DFT results

formula  space group  case  theory  remark  result  observed
wurtzite CdTe  P63mc  -1% uniaxial strain along [0001]  hybrid DFT (HSE06)  -  average volume per atom 35.2 Å³ per atom  unstrained CdTe (F-43m): volume = 34.01 Å³/atom (diffraction)
HfMo₂O  Cmmm  -  MACE-MPA-0 (machine-learned potential)  doubtful: it relaxed to a cell whose proportions differ from the given one's by over 8%  average volume per atom 15.5 Å³ per atom  -
RuNi₃Si₈  Pm3̄m  -  MACE-MPA-0 (machine-learned potential)  -  ΔE_f -0.38 eV atom⁻¹  -
BaPt₂Cu₂  I4/mmm  -  DFT (PBEsol)  -  elastic stiffness constant C33 145.7 GPa; elastic stiffness constant C44 26.85 GPa; ħω_p (directional average) 3.756 eV; basal-plane Drude plasma energy ħω_p 3.178 eV; Drude ħω_p (c-axis component) 4.703 eV; orientation-averaged ρλ product 18.56 10⁻¹⁶ Ω m²  -
TiAu₄Al₃  P4/mmm  -  DFT (r2SCAN)  -  ΔE_f -0.38 eV atom⁻¹  -
In₂Ga₂AsSb₃  Pmm2  -1% biaxial strain in the (100) plane  DFT (PBEsol)  -  frequency of the lowest Γ-point optical mode (negative values denote imaginary frequencies) 36.32 cm^-1  -
LiYPdPb  F4̄3m  -  SevenNet-0 (machine-learned potential)  without LO-TO splitting  top zone-centre optical mode 277 cm^-1  -
Ba₃CaP₄As₄  Cm  -  MACE-MPA-0 (machine-learned potential)  doubtful: it relaxed to a cell whose proportions differ from the given one's by over 8%  shear modulus (VRH average) 17.34 GPa; Young's modulus (Voigt–Reuss–Hill average) 45.38 GPa; maximum zone-centre phonon frequency ω_max of the modelled cell 302.9 cm^-1; energy relative to the composition-weighted average of BaPAs and CaPAs in their P21/m forms 23.71 meV atom⁻¹; Poisson's ratio (Voigt–Reuss–Hill average) 0.309; longitudinal acoustic velocity (polycrystalline average) 3.729 km s⁻¹  -
AgPt₂Si  C2/m  -  hybrid DFT (HSE06)  -  D(E) averaged from about 0.2 eV below to about 0.2 eV above E_F 0.219 states/eV per atom  -
NbZr2Zn3  P4/mmm  -  r2SCAN+rVV10  -  average volume per atom 17.4 Å³ per atom  -
ordered Sn₀.₃₇₅Si₀.₆₂₅  R3m  at 8 GPa  HSEsol  -  average volume per atom 22.7 Å³ per atom  -
MgCrCl₆  R3̄  -  DFT (PBEsol)  -  average volume per atom 20.7 Å³ per atom  -
IrPt₇  Fm3̄m  -  r2SCAN+SOC  -  ΔE_f 0.05 eV atom⁻¹  -
Pb₂NH  P3̄m1  -  PET-MAD-S 1.6 (machine-learned potential)  -  elastic stiffness constant C44 19.71 GPa; Poisson's ratio (Voigt–Reuss–Hill average) 0.315; longitudinal acoustic velocity (polycrystalline average) 2.714 km s⁻¹; isotropic aggregate V_S 1.410 km s⁻¹; θ_D from the mean sound velocity 180.9 K  -
CsBi₂F₇  Cmmm  -  optB88-vdW  -  frequency of the lowest Γ-point optical mode (negative values denote imaginary frequencies) -42.05 cm^-1  -
WTiSi₄  P4/nmm  -  DFT (LDA)  -  D(E) averaged from about 0.4 eV below to about 0.4 eV above E_F 0.391 states/eV per atom  -
SrCu₂GaSn  Imm2  -  DFT (r2SCAN)  -  theoretical energy band gap 0.00 eV  -
PbPtO₄  P2/m  on the lattice of SnPtO4  DFT (r2SCAN)  -  theoretical min. direct gap 1.312 eV  -
SrCaNBr  P6₃mc  on the lattice of SrCaNI  DFT (r2SCAN)  -  static k value 18.1  -
Y₂PdCd  P4/mmm  -  PET-OMAD-S (machine-learned potential)  -  ΔE_f -0.63 eV atom⁻¹  -
KIrO₂  P6₃/mmc  -  DFT (PBEsol)  -  directionally averaged long-wavelength refractive index 2.506  -
BaAg₂SiS₄  I222  -  mTASK  -  theoretical min. direct gap 2.640 eV  BaAg2SiS4 (I-42m): smallest direct gap = 2.7 eV (powder, diffuse reflectance)
TlCoCl3  P63/mmc  -  PET-OMat-S (machine-learned potential)  -  frequency of the lowest Γ-point optical mode (negative values denote imaginary frequencies) -27.38 cm^-1  -
Co2Ni4In2BC  I4/mmm  -  optB88-vdW  -  magnetic moment per atom 0.11 μB/atom  -
TiV₂C₂  Immm  -  DFT (PBEsol)  -  frequency of the lowest Γ-point optical mode (negative values denote imaginary frequencies) 223.5 cm^-1; e-ph coupling constant 0.218; electron mean free path λ (300 K) 10.12 nm  -
La₂Pt  I4/mcm  -  DFT (r2SCAN)  -  average volume per atom 29.6 Å³ per atom  -
BaO4  C2/c  -  DFT (PBEsol)  -  ΔE_f -1.14 eV atom⁻¹  -
Ti4In3  P6/mmm  -  SCAN  -  average volume per atom 18.7 Å³ per atom  -
WC-type TaC  P6̄m2  +1.12% shear strain between [11-20] and [1-100]  rSCAN  -  theoretical energy band gap 0.00 eV  -
SrCa₂Ga  P4/mmm  -  DFT (r2SCAN)  -  out-of-plane (c-axis) ρλ product 14.50 10⁻¹⁶ Ω m²  -
SrCaAuAs  F-43m  on the lattice of SrCaAuSb  hybrid DFT (HSE06)  -  theoretical min. direct gap 0.608 eV  -
Ag₂ZnSiSe₄  Pmn2₁  -  DFT (r2SCAN)  doubtful  static k value 9.6  -